DFT results

compound, space group, system, method, remark, total magnetic moment per atom [μ_B/atom], measured
Hf2ZrCrC4, #12, -, vdW-DF-C09, -, 0.20, -
Fe2Co3Ni3, #99, -, DFT (PBE), -, 1.51, -
SrCrNiO4, #59, -, PBE+U, -, 0.57, -
Mn2FeTe3, #155, "-2.25% biaxial strain parallel to (0001), zero out-of-plane strain", DFT (r2SCAN), -, 1.75, -
CrWFe2Ga4Ge4, #121, -, DFT-LDA, -, 0.37, -
hexagonal gadolinium oxide, -, "uniaxially strained by -4.5% along [1-100], zero transverse strain", HSE06+D3(BJ), -, 2.80, -
VNbO4, #119, "(100) biaxial strain, ε = +0.5%", DFT (PBEsol), -, 0.31, -
MgTiAgTl, #216, constrained to the MgHfAgTl lattice, DFT (PBEsol), -, 0.09, -
AgCrSe2 (silver chromium diselenide), #160, "(11-20) biaxial strain, ε = +1.5%", DFT (PBE), -, 0.75, "unstrained AgCrSe2 (hexagonal delafossite-type, polar R3m): saturation moment per atom 0.7 μB (single crystal, in a saturating field, pulsed-field magnetization)"
Na2CoSnO4, C2/m, -, r2SCAN+rVV10, -, 0.38, -
Fe4Co3Pt, Cmmm, -, PW91, -, 2.13, -
RuFe2Ni, #123, +3% axial strain in the [001] direction, DFT (PBEsol), -, 1.36, -
V2NiP3, C2/m, -, DFT (PBE), -, 0.00, -
CuCo3Cr4O12, R3, -, PBE+U, -, 0.80, -
Co4FeSbO8, #12, -, DFT (r2SCAN), -, 0.36, -
FeCo2Pt, Cm, -, DFT (r2SCAN), -, 1.79, -
TiNbCrN3, Imm2, -, DFT (PBE), -, 0.33, -
ScVGe2O7, Cmme, -, PBE+U, -, 0.00, -
Mn4HgPb, #187, "(10-10) biaxial strain, ε = +1.2%", WC, -, 0.03, -
RhCo2Ni, #25, +2.4% axial strain in the [010] direction, r2SCAN+rVV10, -, 1.38, -
Tl2Pb2CrO6, #139, constrained to the Tl2Pb2CuO6 lattice, PBE+rVV10L+U, -, 0.17, -
Ru3Co, Pmm2, -, DFT-LDA, -, 0.00, -
VO2 (vanadium dioxide), #225, -, DFT-LDA, -, 0.33, -
CoB12C2, #166, -, DFT (PBE), -, 0.12, -
Mn5FeSn2, #38, "(010) biaxial strain, ε = -1.2%", DFT (r2SCAN), -, 2.13, -
CoCu2Al, #156, P = 10 GPa, DFT (PBEsol), -, 0.16, -
VMn3O8, #47, "(010) biaxial strain, ε = +1.5%", DFT (PBEsol), doubtful, 0.31, -
NiPd, P-3m1, -, DFT-LDA, -, 0.43, -
Ba2TaRuO6, #123, -, optB88-vdW, -, 0.08, -
CrPtO2, #12, -, DFT (PBE), -, 0.00, -
MnFeCo3Pd3, #47, shear strain of +4.5% between the [100] and [001] directions, optB88-vdW, -, 1.36, -
GaVS2Se2, #115, -, PBE+D3(BJ), -, 0.16, -